First-principles data

DFT (r2SCAN) run on hexagonal Ti2CuZn3 intermetallic [P63/mmc] finished: V/N = 14.4 A^3/atom
a test of r2SCAN+U's magnetic order (no splitting calculated) run on tetragonal Cr5Nb2W2O18 (chromium niobium tungsten oxide) [P-421m] finished: average altermagnetic splitting ⟨ΔE⟩ from HSE06 = 0.000 eV
DFT (r2SCAN) run on trigonal Ti6Fe7Zn5 intermetallic [P-3m1] finished: E_f = -0.22 eV/atom
DFT (r2SCAN) run on hexagonal Mn3Rh4O11H [P-6m2] finished: V/N = 10.1 A^3/atom
DFT (r2SCAN) run on NbMoO2 [P21] finished: V/N = 12.7 A^3/atom
OFR2 run on tetragonal diiron arsenide [P4/nmm] finished: V/N = 13.0 A^3/atom [observed: volume = 13.10 Å³/atom (diffraction)]
DFT (r2SCAN) run on orthorhombic Cs4PH2I3 [Fmm2] finished: total magnetic moment per atom = 0.00 Bohr magnetons per atom
DFT (r2SCAN) run on tetragonal Sr4Tc5O15 (strontium technetium oxide) [P4/m], (100) slab finished: E_vac − EF = 4.49 eV